Computed values

Within PBEsol, MnRh2Pd2In (space group Pm) is found to have a cell length a of 5.485 Å, a unit cell dimension b of 3.912 Å, a unit cell dimension c of 8.226 Å and a conventional unit cell angle β of 90.15 deg.
Within PBE, the (100) facet of FeB-type TiSi (space group Pnma) (9.8 Å thick film) is found to have an E_vac − EF of 2.98 eV.
As measured, bulk AlN (2H, P63mc) has a band gap of 6.2 eV (direct). Within PBE, the (001) surface of AlN (space group Fm-3m) (10.1 Å film) is found to have a calculated band gap of 3.49 eV.
In the lab, CdGa2Se4 (I-4) shows an electronic permittivity of 6.7 (in the basal plane). Within PBE, defect chalcopyrite CdGa2Se4 (space group I-4) is found to have an average high-frequency dielectric constant of 7.441 and an orientationally averaged refractive index in the long-wavelength limit of 2.728.
Within LDA, the neutral point defect V_In in YAg4In (space group F-43m) (relative to the pure elements, supercell of 24 atoms) (remark: doubtful) is found to have a defect formation enthalpy ΔHf of 2.26 eV.
Ag2CuAl (space group P3m1) was studied in PBEsol (remark: doubtful), where its average Fermi velocity equals 9.290 10⁵ m/s.
Within r²SCAN, the (110) facet of KFe2S3 (space group Cmcm) (20.0 Å thick film) (remark: doubtful) is found to have an electronic density of states near the Fermi level (within about 0.2 eV) of 0.585 states/eV per atom.
In the lab, BN (hexagonal (h-BN), P63/mmc) shows a smallest direct gap of 6.45 eV (film, doped, 300 K, photocurrent excitation spectroscopy). BN (space group P-6m2) was studied in PBE0@PBE, where its calculated min. direct gap equals 6.559 eV.
Within r2SCAN+rVV10, a sheet of WSTe (space group R3m) (number of layers: 3) (remark: doubtful) is found to have an E_vac − EF of 5.97 eV.
Within PBE, Cd4Hg2SeS5 (space group P3m1) is found to have a volume per atom of 27.0 A^3/atom.
The (100) facet of TiGeSi (space group Fdd2) (3.7 Å thick film) was studied in PBE (remark: doubtful: it includes the strain energy of another functional's geometry), where its surface formation energy equals 1.58 J/m2.
The (110) surface of Co2ZnSn (space group P4/mmm) (4.3 Å film) was studied in PBEsol, where its surface formation energy equals 1.23 J/m2.
Experiment gives bulk Al2O3 (θ, C2/m) a band gap of 7.4 eV. Within HSE06@PBE, the (100) facet of theta-Al2O3 (11.6 Å thick film) is found to have a calculated band gap of 6.09 eV.
Within PBE, BaZrO3 (space group I4/mcm) is found to have a cell length a of 5.981 Å and a unit cell dimension c of 8.465 Å.
Within RPBE, the (010) surface of GeSiN2O (space group Cm) (4.5 Å film) (remark: doubtful: it includes the strain energy of another functional's geometry) is found to have a surface formation energy of 1.83 J/m2.
The point defect Ga_Zn (site 2 of 2) in ordered Cd0.5Zn0.5S (space group R3m) (1 of 8 replaced) was studied in MACE-MPA-0 (machine-learned potential), where its energy of substitution equals 0.68 eV.
Within r²SCAN, KCuBi2O6 (space group R32) is found to have a calculated band gap of 0.00 eV.
When BiTeCl (P63mc) is measured, the band gap is 0.77 eV (an absorption edge that doping may raise slightly, at 5 K, by infrared transmission, on thin flakes). Within HSE06, a neutral Cl vacancy in BiTeCl (space group P63mc) (under +1.6% of biaxial strain in the (0001) plane (on the ordered crystal's own axes), 24-atom cell) (remark: doubtful) is found to have a calculated widest gap in the density of states around EF of 0.985 eV, a M_tot per cell of 0.500 μB and a maximum site-projected spin moment of 0.099 μB.
Within PET-OMAD-S (machine-learned potential), the point defect Ga_Si (site 3 of 5) in Sn2Si5Ge7 (space group Cm) (1 of 15 replaced) is found to have an energy of substitution of -0.15 eV.
Al2In2GaAs5 (space group Pm) was studied in PBE, where its calculated band gap equals 0.42 eV.
Within rev-vdW-DF2, ordered TaS0.5Se1.5 (space group Pm) (remark: doubtful: it includes the strain energy of another functional's geometry) is found to have a formation energy per atom of -0.93 eV per atom.
Within RPBE, the point defect Cl_O (next to 1 Nb and 1 Ti) in Ba2TiNbO6 (space group P4/mmm) (doped with 8.33% chlorine) is found to have an electronic density of states near the Fermi level (within about 0.4 eV) of 0.285 states/eV per atom.
A sheet of Hg2Sb2Se5S was studied in PBE, where its electron band mass equals 0.17 mₑ.
Within PBEsol, the (11-20) facet of CdZn4Se3Te2 (space group R3m) (6.2 Å thick film) is found to have a surface formation energy of 0.30 J/m2.